{"formula": "NbBaP₂O₈", "sg": "P3̄m1", "xc": "SevenNet-0 (machine-learned potential)", "elastic constant C44 [GPa]": 16.71, "Poisson's ratio (Hill average)": 0.376, "longitudinal speed of sound in a polycrystal [km/s]": 4.770, "transverse speed of sound in a polycrystal [km/s]": 2.127, "elastic Debye temperature [K]": 287.9}
{"formula": "VZrS₃Se", "sg": "Pm", "case": "+0.75% [010] uniaxial strain", "xc": "vdW-DF", "theoretical band gap [eV]": 0.00}
{"formula": "Ba2OPo", "sg": "P4/nmm", "xc": "DFT-PBEsol", "static dielectric constant": 17.7}
{"formula": "FeBaSeO₆", "sg": "P312", "case": "fixed BaFeTeO₆ cell", "xc": "DFT (r2SCAN)", "shear modulus (Hill average) [GPa]": 46.70, "Young's modulus (Hill average) [GPa]": 117.4, "elastic constant C11 [GPa]": 195.9, "elastic constant C12 [GPa]": 62.26, "elastic constant C13 [GPa]": 32.00, "elastic constant C33 [GPa]": 114.9}
{"formula": "Au₃Na₂KAsP", "sg": "P1", "xc": "DFT (r2SCAN)", "remark": "doubtful: it includes the strain energy of another functional's geometry", "formation energy [eV per atom]": -0.51}
{"formula": "GeSi₂C₃", "sg": "P3m1", "xc": "rev-vdW-DF2", "formation energy [eV per atom]": 0.52}
{"formula": "Ca8Mg6AlCd", "sg": "Cmmm", "xc": "DFT (r2SCAN)", "density of states within about 0.4 eV of the Fermi level [states/eV per atom]": 0.685}
{"formula": "B2 AgSc", "sg": "Pm-3m", "xc": "DFT-PBEsol", "lattice constant a [Å]": 3.383, "density [g/cm³]": 6.556, "mean distance to the nearest neighbour [Å]": 2.930, "shortest distance from Ag to its first shell of neighbours [Å]": 2.930, "longest distance from Ag to its first shell of neighbours [Å]": 2.930, "expt.": "a = 3.412 Å (diffraction)"}
{"formula": "Bi₂Hf₃Sb", "sg": "Cmcm", "xc": "HSE12s", "theoretical band gap [eV]": 0.00}
{"formula": "Ca₄SbBr₅", "sg": "C2/m", "case": "+3% [010] uniaxial strain, lateral dimensions fixed", "xc": "DFT (r2SCAN)", "theoretical band gap [eV]": 1.91}
{"formula": "NiNaBaF₆", "sg": "C2", "xc": "MACE-MPA-0 (machine-learned potential)", "remark": "doubtful", "lowest optical phonon at the zone centre (negative if imaginary) [cm⁻¹]": 22.38}
{"formula": "ferroelectric orthorhombic ZrO₂", "xc": "DFT (r2SCAN)", "hole mass (harmonic mean over directions) [m_e]": 1.930}
{"formula": "BiNa₂Rb", "sg": "Pmmn", "xc": "MACE-MPA-0 (machine-learned potential)", "bulk modulus [GPa]": 13}
{"formula": "HfPt6Ag", "sg": "Amm2", "xc": "MACE-MPA-0 (machine-learned potential)", "transverse speed of sound in a polycrystal [km/s]": 1.980, "elastic Debye temperature [K]": 261.3}
{"formula": "CaGe₄O₉", "sg": "C2", "case": "biaxially strained by +1% in the (010) plane", "xc": "DFT (r2SCAN)", "lattice constant a [Å]": 7.290, "lattice constant b [Å]": 11.02, "lattice constant c [Å]": 4.774, "density [g/cm³]": 4.578, "mean distance to the nearest neighbour [Å]": 1.811, "shortest distance from O to its first shell of neighbours [Å]": 1.749, "expt.": "unstrained CaGe4O9 (hexagonal): density = 4.61 g/cm³"}
{"formula": "InNi₆Sb", "sg": "P4/mmm", "xc": "HSE12s", "theoretical band gap [eV]": 0.00}
{"formula": "Al₆Zn₆ScY₂", "sg": "Fmmm", "xc": "HISS", "theoretical band gap [eV]": 0.00}
{"formula": "Al2CuAgO4", "sg": "P-6m2", "xc": "WC", "electron effective mass [electron masses]": 0.72}
{"formula": "CuCo₂Zr₃", "sg": "P4/mmm", "xc": "MACE-MPA-0 (machine-learned potential)", "remark": "without LO-TO splitting", "highest zone-center phonon [cm⁻¹]": 172}
{"formula": "AlAuNi₂", "sg": "F4̄3m", "case": "fixed Ni₂AuSn cell", "xc": "DFT-PBEsol", "density of states within about 0.2 eV of the Fermi level [states/eV per atom]": 0.723, "mean Fermi velocity [10⁵ m/s]": 4.676, "largest spin moment on one atom [μB]": 0.000}
{"formula": "schneiderhöhnite (Fe₄As₅O₁₃)", "xc": "hybrid DFT (HSE06)", "remark": "not the ground state; doubtful: the result may owe much to the strain of another method's geometry", "theoretical band gap [eV]": 0.87}
{"formula": "IrRu₃", "sg": "P3m1", "xc": "DFT (r2SCAN)", "volume [Å³ per atom]": 13.7}
{"formula": "Mn₅C₃", "sg": "I4/mcm", "xc": "MACE-MPA-0 (machine-learned potential)", "remark": "doubtful: it relaxed to a cell whose proportions differ from the given one's by over 8%", "shear modulus (Hill average) [GPa]": 93.59, "Young's modulus (Hill average) [GPa]": 254.1, "elastic constant C11 [GPa]": 523.5, "elastic constant C12 [GPa]": 200.5, "elastic constant C13 [GPa]": 266.4, "elastic constant C33 [GPa]": 286.4}
{"formula": "VIn₃O₄", "sg": "Imm2", "xc": "DFT (r2SCAN)", "volume [Å³ per atom]": 18.5}
{"formula": "Ti2V3Rh", "sg": "R-3m", "xc": "SevenNet-0 (machine-learned potential)", "shear modulus (Hill average) [GPa]": 32.20, "Young's modulus (Hill average) [GPa]": 90.51, "elastic constant C11 [GPa]": 190.2, "elastic constant C12 [GPa]": 130.1, "elastic constant C13 [GPa]": 137.7, "elastic constant C33 [GPa]": 267.2}
{"formula": "Pd₆InTe", "sg": "P4/mmm", "case": "+1% [110] uniaxial strain", "xc": "hybrid DFT (HSE06)", "density of states within about 0.2 eV of the Fermi level [states/eV per atom]": 0.308, "energy relative to the unstrained cell [meV/atom]": 0.610, "uniaxial stress, positive in tension [GPa]": 1.260}
{"formula": "FeLiNa₂H₆", "sg": "P3̄m1", "case": "moments aligned ↑↑↓", "xc": "vdW-DF-cx", "magnetic moment [μB per atom]": 0.03}
{"formula": "Tl₂TeO₂F₄", "sg": "I4/m", "xc": "RPA@r2SCAN", "formation energy [eV per atom]": -1.68}
{"formula": "Zn₃Cr", "sg": "I4/mmm", "xc": "hybrid DFT (HSE06)", "volume [Å³ per atom]": 15.2}
{"formula": "ordered Sn₀.₂₅Si₀.₂₅Ge₀.₅", "sg": "Pmm2", "xc": "sX-LDA", "theoretical band gap [eV]": 0.00}
{"formula": "PdTiGe", "sg": "Pnma", "xc": "DFT (LDA)", "volume [Å³ per atom]": 14.8, "expt.": "PdTiGe (P-62m): volume = 15.52 Å³/atom (293 K, diffraction)"}
{"formula": "Al₃B₃N₃SbP₂", "sg": "P31m", "case": "biaxially strained by +1.5% in the (0001) plane", "xc": "hybrid DFT (HSE06)", "theoretical band gap [eV]": 1.25}